* LaRh2P2 [P4/nmm, no. 129]: r²SCAN total magnetic moment per atom 0.00 μB/atom
* DyGa2Te2 [P-3m1, no. 164]: r²SCAN (remark: 4f moments left out) total magnetic moment per atom 0.00 μB/atom
* Sc3Pd [Pnma]: r²SCAN D_calc 4.60 g/cm3, cohesion energy 4.51 eV per atom, total density of states (TDOS) at EF 1.182 per eV per atom
* Eu2NBr [R-3m, no. 166]: r²SCAN elongation of the Wulff shape 1, flatness of the crystal's equilibrium form 1.08, Wulff-shape surface energy Σγ_hkl A_hkl/ΣA_hkl 0.49 J/m^2, formation energy at a particle size of 5 nm -1.518 eV per atom, equilibrium morphology sphericity 0.87
* BaOs2Si2 [I4/mmm], (001) surface: GGA-PBE γ_surf 0.85 J/m^2
* BAs with Be impurities at 10^18.8 cm⁻³, grown at 900 °C under conditions corresponding to 0.5 on a scale from anion-poor (0) to anion-rich (1): VASP (PBEsol with hybrid band edges) (remark: in holes, at the solubility limit) common logarithm of the doping limit per cubic centimetre 19.22
* Sr2RhTaO6 [C2/m]: r²SCAN calculated Eg^dir 1.65 eV
* LaY3 [Pm-3m]: GGA-PBE E_f 0.03 eV per atom
* Cr(III)-doped Cs2KGaF6 pressurized to 7 GPa: our DFT code and PySCF (periodic CASCI) ²E_g energy level 1.950 eV, E_abs(⁴A_2 → ⁴T_2) 1.992 eV, emission transition energy 1.580 eV
* Ni3B12S8 [R-3m]: HSE calculated band-gap energy 1.14 eV
* BaCrBeP2 [I-4m2, no. 119]: r²SCAN calculated band-gap energy 0.00 eV
* PrFe2P2 [I4/mmm]: r²SCAN (remark: 4f levels left out) calculated band-gap energy 0.00 eV
* double perovskite Ba2MgWO6 [Fm-3m]: r²SCAN energy gain on self-trapping of an excess electron 0.37 eV, energy of the self-trapped electron level below the conduction band edge 1.47 eV, energy level below the CBM of an electron self-trapped on W 1.47 eV
* Ba3ScTe5 [P63/mcm], (11-22) surface: r2SCAN+rVV10 γ_surf 0.59 J/m^2
* CaBeZnAs2 [P2/m, no. 10]: the study of doping limits (r2SCAN+rVV10, against HSE06's band edges) Fermi-level limit for hole doping, measured upward from the top of the valence band -1.10 eV, EC − EF at the n-type doping limit 0.11 eV
* LiNiF4 [C2/m, no. 12]: r2SCAN+U E_f -2.34 eV per atom
* AcPt2Ge2 [I4/mmm], (100) surface: r²SCAN work function Φ 4.04 eV
* ErMn2Ge2 [I4/mmm], (001) surface: RPBE RPBE adsorption energy of H -0.28 eV, RPBE adsorption energy of N -0.33 eV, ΔE_H* − ΔE_N* (RPBE) 0.05 eV
* Ca2P2Se6 [P21/c, no. 14]: an estimate of Ce³⁺'s light (PBEsol ΔSCF and a learned potential's force constants) Ce(III) luminescence Stokes shift (est.) 0.50 eV, predicted full width at half maximum of each of the two Ce³⁺ emission sub-bands at 300 K 271 meV
* cubic perovskite BaZrO3: PET-OMat, on slabs that it relaxed and DFT didn't weighted surface energy of the Wulff shape (slabs relaxed by MLIP only) 1.06 J/m^2, A_hkl/A_total of the dominant {hkl} form in the Wulff construction (MLIP-only slab relaxation) 43 %, flatness of the Wulff polyhedron from surface slabs optimised solely by an ML potential 1, elongation of the equilibrium crystal habit, based on surface slabs optimised with a machine-learned potential alone 1, sphericity Ψ of the Wulff construction from MLIP-relaxed slabs without DFT relaxation 0.96
* Cs2K2Pt2B [I4/mmm, no. 139]: r2SCAN+rVV10 total magnetic moment per atom 0.00 μB/atom
* In2AsSb-on-InAs stack (InAs strain +0.25%, cation-first sequence): GGA-PBEsol magnitude of the lattice strain in the barrier layer 3.19 %
* K5Ir4Zn2As6 [I4/mmm, no. 139]: r2SCAN+rVV10 total magnetic moment per atom 0.00 μB/atom
* KThPt2 (001) [Pmmn, no. 59]: r2SCAN+rVV10 work function Φ 1.65 eV
* LaPdPtP2 [I-4m2, no. 119]: r²SCAN total magnetic moment per atom 0.00 μB/atom
* AlGeSe [R-3m]: r2SCAN+D4 total magnetic moment per atom 0.00 μB/atom
* LaPt4B [P6/mmm]: r2SCAN+rVV10 E_f -0.87 eV per atom
* AcPd2In [Pnma, no. 62]: r²SCAN total magnetic moment per atom 0.00 μB/atom
* CsNaPd4As4 [Pmc21]: r²SCAN D_calc 6.23 g/cm3, energy relative to the most stable decomposition products 34 meV atom⁻¹, cohesion energy 3.46 eV per atom, total density of states (TDOS) at EF 0.42 per eV per atom
* GaAs with Be impurities at 10^19.15 cm⁻³, grown at 1000 °C under conditions corresponding to 0.3 on a scale from anion-poor (0) to anion-rich (1): our DFT code (r2SCAN) (remark: in holes, at the solubility limit) common logarithm of the doping limit per cubic centimetre 20.51
* L12 Pd3Pb: r²SCAN cell volume per atom 16.9 Å³/atom [experiment: volume = 16.16 Å³/atom (diffraction)]
* Cs2NiF6 [Fm-3m, no. 225]: r2SCAN+U total magnetic moment per atom 0.00 μB/atom